Crystal; Space group; Case; experimental value; Functional; Remark; Computed band gap Eg [eV]
AgAuCu2In8; I4/mmm; -; -; HSE06; -; 0.00
GeBi2Te4; R3m; R3m order with 20% unlike pairs; GeBi2Te4 (R-3m): band gap 0.18 eV; r²SCAN+rVV10; -; 0.47
In4PbGe3Te4; Pm; under biaxial strain of +2.25% in the (001) plane; -; PBEsol+D3(BJ); -; 0.00
ZrTaSTe3; P3m1; -; -; optB88-vdW; -; 0.00
NbMoW5; Cm; +3% biaxial strain in the (001) plane, other dimensions held; -; GGA-PBEsol; doubtful: it relaxed to a cell whose proportions differ from the given one's by over 8%; 0.00
Sc2Fe2CSn2; C2/m; spin-polarized, FM; -; GGA-PBEsol; -; 0.00
Pd7Al; P-1; -; -; r²SCAN+SOC; -; 0.00
NaLiV2Se3S; C2/m; -; -; GW (G0W0@HSE06); -; 0.91
CuAlTe2; I-42d; -0.75% uniaxial strain along [001]; unstrained CuAlTe2 (I-42d): band gap 2.06 eV (approximate); GLLB-SC; -; 2.42
HfZrTiN3; Cm; -; -; GGA-PBEsol; -; 0.00
FeCo3Si2; C2/m; P = 7.5 GPa; -; HSE06; doubtful; 0.00
NiTeBr; C2/m; -; -; HSE06+D3(BJ); -; 0.00
CaLaPd2As2; P-3m1; -2.25% biaxial strain in the (0001) plane; -; BEEF-vdW; -; 0.00
Bi2TeSe2; C2/m; -; Bi2TeSe2 (alloy, R-3m): band gap 0.25 eV (ARPES at 10-80 K); rev-vdW-DF2; doubtful: the gap is so narrow that the bands may be crossed or inverted; 0.14
CrTa4NbB6; P2/m; with the lattice vectors of CrTa4NbC6; -; HISS; -; 0.00
Fe2Co3PtNi2; Pmm2; -; -; HSE06; doubtful: it relaxed to a cell whose proportions differ from the given one's by over 8%; 0.00
Ni3Ge; Imma; with the lattice vectors of Pt3Ge; -; GGA-PBEsol; -; 0.00
Ni2Si; P63/mmc; with the lattice vectors of Pt2Si; unstrained Ni2Si (Pnma): band gap 0 eV (metallic, no gap); LAK; -; 0.00
SiSSe; P21/c; uniaxial [001] strain of +2%, laterally clamped; -; LC-ωPBE; -; 8.92
Au3Mg4; I4/mmm; +3.6% biaxial strain in the (110) plane; -; GGA-PBEsol; -; 0.00
TaNbVN3; P3m1; -; -; HSE06; -; 0.00
MoPt3Cu2; P4/mmm; -; -; r²SCAN-L; -; 0.00
C7H7IN2S; P-1; P = 2 GPa; -; r²SCAN+D3(BJ); -; 3.15
PdNiSn; P4/nmm; -; -; r²SCAN+rVV10; -; 0.00